First-principles data

With DFT (LDA), we obtain for EuScAl8 (space group C2/m) (-0.75% uniaxial strain along [010]) an a of 12.06 Å, a b-axis lattice constant of 4.215 Å, a lattice parameter c of 7.858 Å, a density ρ of 3.627 g cm⁻³, a ⟨dNN⟩ of 2.646 Å and a shortest center-to-vertex distance in the Eu coordination polyhedron of 3.232 Å.

Calculations on LaTa3O9 (space group C2/m) (+1% uniaxial strain along [010]) with DFT-PBEsol yield an a of 16.57 Å, a b-axis lattice constant of 5.596 Å, a lattice parameter c of 9.646 Å, a density ρ of 7.484 g cm⁻³, a ⟨dNN⟩ of 2.004 Å and a shortest center-to-vertex distance in the O coordination polyhedron of 1.897 Å.

With DFT-PBEsol, we obtain for NbRuCo (space group Imma) ((100) in-plane biaxial strain of +1%) an a of 4.748 Å, a b-axis lattice constant of 5.031 Å, a lattice parameter c of 6.968 Å, a density ρ of 10.09 g cm⁻³, a ⟨dNN⟩ of 2.548 Å and a shortest center-to-vertex distance in the Co coordination polyhedron of 2.374 Å.

With DFT (r2SCAN), we obtain for V3BiSb (space group R-3m) an a of 5.616 Å, a lattice parameter c of 20.06 Å, a density ρ of 8.793 g cm⁻³, a ⟨dNN⟩ of 2.682 Å, a shortest center-to-vertex distance in the Sb coordination polyhedron of 2.753 Å and a first-shell Sb bond distance (max.) of 2.787 Å.

Calculations on CdCuAl4O8 (space group F-43m) with DFT-PBE yield an a of 8.337 Å, a density ρ of 4.722 g cm⁻³, a ⟨dNN⟩ of 1.956 Å, a shortest center-to-vertex distance in the Cu coordination polyhedron of 2.027 Å and a first-shell Cu bond distance (max.) of 2.027 Å.

With rev-vdW-DF2, we obtain for NbW2MoSe8 (space group Pmm2) (under uniaxial strain of -2% in the [001] direction) an a of 3.358 Å, a b-axis lattice constant of 12.97 Å, a lattice parameter c of 5.673 Å, a density ρ of 7.987 g cm⁻³, a ⟨dNN⟩ of 2.540 Å and a shortest center-to-vertex distance in the Se coordination polyhedron of 2.529 Å.

Calculations on Ge2Bi2Te5 (space group R3m) ((0001) in-plane biaxial strain of +0.75%) with rev-vdW-DF2 yield an a of 4.315 Å, a lattice parameter c of 53.77 Å, a density ρ of 6.902 g cm⁻³, a ⟨dNN⟩ of 2.989 Å, a shortest center-to-vertex distance in the Ge coordination polyhedron of 2.847 Å and a first-shell Ge bond distance (max.) of 2.856 Å. When unstrained Ge2Bi2Te5 (trigonal, P-3m1) is measured, the density is 7.17 g/cm³ (293 K, from X-ray cell).

With DFT-PBEsol, we obtain for ZrTiSi2 (space group Pmn21) an a of 3.702 Å, a b-axis lattice constant of 6.696 Å, a lattice parameter c of 5.140 Å, a density ρ of 5.090 g cm⁻³, a ⟨dNN⟩ of 2.526 Å and a shortest center-to-vertex distance in the Zr coordination polyhedron of 2.680 Å.

With DFT-PBE, we obtain for SrFe2Ge2 (space group Pmmn) an a of 4.269 Å, a b-axis lattice constant of 4.285 Å and a lattice parameter c of 10.06 Å.

Calculations on Au3Sn (space group P-6m2) (at 7.5 GPa) with DFT (LDA) yield an a of 2.953 Å, a lattice parameter c of 9.334 Å, a density ρ of 16.72 g cm⁻³, a ⟨dNN⟩ of 2.861 Å, a shortest center-to-vertex distance in the Sn coordination polyhedron of 2.948 Å and a first-shell Sn bond distance (max.) of 2.953 Å.

Calculations on Te3SeO12 (space group P4/m) (at 10 GPa) with DFT-PBEsol yield an a of 5.038 Å, a lattice parameter c of 7.372 Å, a density ρ of 5.803 g cm⁻³, a ⟨dNN⟩ of 1.829 Å, a shortest center-to-vertex distance in the Te coordination polyhedron of 1.842 Å and a first-shell Te bond distance (max.) of 1.928 Å.

With DFT (r2SCAN), we obtain for MoReS2Te2 (space group Imm2) ((001) in-plane biaxial strain of -1.2%) an a of 6.939 Å, a b-axis lattice constant of 7.259 Å, a lattice parameter c of 10.44 Å, a density ρ of 7.595 g cm⁻³, a ⟨dNN⟩ of 2.490 Å and a shortest center-to-vertex distance in the Re coordination polyhedron of 2.341 Å.

Calculations on Be2Mn (space group P63/mmc) ((0001) in-plane biaxial strain of +1.6%) with DFT-PBEsol yield an a of 4.192 Å, a lattice parameter c of 6.674 Å, a density ρ of 4.771 g cm⁻³, a ⟨dNN⟩ of 2.164 Å, a shortest center-to-vertex distance in the Mn coordination polyhedron of 2.391 Å and a first-shell Mn bond distance (max.) of 2.557 Å. In the lab, unstrained Be2Mn (P63/mmc) shows a density of 4.494 g/cm³ (X-ray density). In the lab, unstrained Be2Mn (hexagonal, P63/mmc) shows a = 4.239, c = 6.924 Å.

With DFT-PBE, we obtain for In4GaAs2Sb3 (space group R3m) an a of 4.516 Å, a lattice parameter c of 55.36 Å, a density ρ of 5.319 g cm⁻³, a ⟨dNN⟩ of 2.728 Å, a shortest center-to-vertex distance in the Sb coordination polyhedron of 2.706 Å and a first-shell Sb bond distance (max.) of 2.866 Å.

With DFT-PBE, we obtain for Pr2MoN2O2 (space group P-6m2) (at 2.5 GPa) an a of 3.434 Å, a lattice parameter c of 9.787 Å, a density ρ of 7.274 g cm⁻³, a ⟨dNN⟩ of 2.191 Å and a mean bond length between the Pr site and its 6 nearest neighbours of 2.433 Å.

Calculations on Gd2Y6Rh5C12 (space group C2/m) with PBE+U yield an a of 27.96 Å, a b-axis lattice constant of 3.592 Å, a lattice parameter c of 7.436 Å and a lattice parameter β (conventional cell) of 93.60 degrees.

Calculations on WMo3S8 (space group Pmm2) with r2SCAN+D3(BJ) yield an a of 3.169 Å, a b-axis lattice constant of 12.34 Å, a lattice parameter c of 5.490 Å, a density ρ of 5.632 g cm⁻³, a ⟨dNN⟩ of 2.400 Å and a shortest center-to-vertex distance in the W coordination polyhedron of 2.397 Å.

Calculations on Hg5Se2Te3 (space group C2) (-3% biaxial strain in the (001) plane) with DFT-PBE yield an a of 14.09 Å, a b-axis lattice constant of 6.318 Å, a lattice parameter c of 10.15 Å, a density ρ of 7.656 g cm⁻³, a ⟨dNN⟩ of 2.747 Å and a shortest center-to-vertex distance in the Hg coordination polyhedron of 2.700 Å.

Calculations on IrCoNi2Si4 (space group Pm) ((001) in-plane biaxial strain of -1.5%) with DFT-PBEsol yield an a of 5.119 Å, a b-axis lattice constant of 3.215 Å, a lattice parameter c of 5.939 Å, a density ρ of 8.170 g cm⁻³, a ⟨dNN⟩ of 2.284 Å and a shortest center-to-vertex distance in the Si coordination polyhedron of 2.245 Å.

Calculations on FeB (space group Pnma) (+1.2% uniaxial strain along [010]) with DFT-PBEsol yield an a of 5.275 Å, a b-axis lattice constant of 2.976 Å, a lattice parameter c of 3.949 Å, a density ρ of 7.142 g cm⁻³, a ⟨dNN⟩ of 1.957 Å and a shortest center-to-vertex distance in the B coordination polyhedron of 1.806 Å. Experimentally, FeB (Pnma) has a = 5.505 Å (powder XRD, on the paper's own axes). Experimentally, unstrained FeB (Pnma) has a density of 6.75 g/cm³.

Calculations on Fe2RuPd2Ni3 (space group Pmm2) ((010) in-plane biaxial strain of -1.5%) with DFT-PBE yield an a of 3.672 Å, a b-axis lattice constant of 3.867 Å, a lattice parameter c of 7.095 Å, a density ρ of 9.916 g cm⁻³, a ⟨dNN⟩ of 2.495 Å and a shortest center-to-vertex distance in the Ni coordination polyhedron of 2.435 Å.

With DFT-PBEsol, we obtain for CrFeB8 (space group P2/m) ((001) in-plane biaxial strain of +1.2%) an a of 4.637 Å, a b-axis lattice constant of 2.958 Å, a lattice parameter c of 5.337 Å, a density ρ of 4.407 g cm⁻³, a ⟨dNN⟩ of 1.774 Å and a shortest center-to-vertex distance in the B coordination polyhedron of 1.702 Å.

Calculations on Ti2Mo2C3Si (space group P63/mmc) (-1.6% biaxial strain in the (0001) plane) with DFT-PBE yield an a of 3.026 Å, a lattice parameter c of 23.11 Å, a density ρ of 6.378 g cm⁻³, a ⟨dNN⟩ of 2.187 Å, a shortest center-to-vertex distance in the Ti coordination polyhedron of 2.072 Å and a first-shell Ti bond distance (max.) of 2.072 Å.

Calculations on wurtzite GaN (under uniaxial strain of -1% in the [0001] direction) with DFT-PBEsol yield an a of 3.188 Å, a lattice parameter c of 5.132 Å, a density ρ of 6.157 g cm⁻³, a ⟨dNN⟩ of 1.943 Å, a shortest center-to-vertex distance in the Ga coordination polyhedron of 1.943 Å and a first-shell Ga bond distance (max.) of 1.943 Å. Experiment gives GaN (wurtzite, P63mc) a = 3.189, c = 5.186 Å (single crystal, 5e+19 carriers per cm³, 298 K, high-pressure grown platelets). Experiment gives unstrained GaN (wurtzite, P63mc) a density of 6.095 g/cm³ (300 K).

With DFT-PBE, we obtain for Co3Ag2Cu (space group P3m1) ((0001) in-plane biaxial strain of +0.8%) an a of 2.694 Å, a lattice parameter c of 26.05 Å, a density ρ of 9.253 g cm⁻³, a ⟨dNN⟩ of 2.566 Å, a shortest center-to-vertex distance in the Ag coordination polyhedron of 2.694 Å and a first-shell Ag bond distance (max.) of 2.797 Å.

Calculations on Co2NiB (space group Pnma) with DFT-PBE yield an a of 5.215 Å, a b-axis lattice constant of 6.604 Å and a lattice parameter c of 4.350 Å.

Calculations on Ru3Co5 (space group Pmm2) ((010) in-plane biaxial strain of +1.5%) with DFT (LDA) yield an a of 3.572 Å, a b-axis lattice constant of 4.991 Å, a lattice parameter c of 5.057 Å, a density ρ of 11.01 g cm⁻³, a ⟨dNN⟩ of 2.443 Å and a shortest center-to-vertex distance in the Co coordination polyhedron of 2.430 Å.

Calculations on rock-salt NaF (space group Fm-3m) with DFT-PBEsol yield an a of 4.621 Å, a density ρ of 2.826 g cm⁻³ and a ⟨dNN⟩ of 2.311 Å. Measurements on it find a = 4.634 Å (powder, X-ray diffraction) and a density of 2.76 g/cm³.

Calculations on a 2D slab of In2SeS with DFT-PBEsol yield an a of 3.920 Å, a b-axis lattice constant of 6.782 Å, a ⟨dNN⟩ of 2.550 Å, a thickness between the outermost atoms of 5.424 Å, a shortest center-to-vertex distance in the Se coordination polyhedron of 2.629 Å and a first-shell Se bond distance (max.) of 2.634 Å.

With rev-vdW-DF2, we obtain for Mn2PCl (space group P4mm) an a of 3.861 Å, a lattice parameter c of 5.134 Å, a density ρ of 3.824 g cm⁻³ and a ⟨dNN⟩ of 2.354 Å.

With DFT-PBEsol, we obtain for PtNi5Ge2Si4 (space group Pm) ((010) in-plane biaxial strain of -1.5%) an a of 5.615 Å, a b-axis lattice constant of 3.380 Å, a lattice parameter c of 7.760 Å, a density ρ of 8.434 g cm⁻³, a ⟨dNN⟩ of 2.318 Å and a shortest center-to-vertex distance in the Si coordination polyhedron of 2.259 Å.

With DFT-PBEsol, we obtain for ZnSnSi2O7 (space group C2) an a of 6.527 Å, a b-axis lattice constant of 8.350 Å, a lattice parameter c of 4.715 Å, a density ρ of 4.696 g cm⁻³, a ⟨dNN⟩ of 1.702 Å and a lattice parameter β (conventional cell) of 104.2 degrees.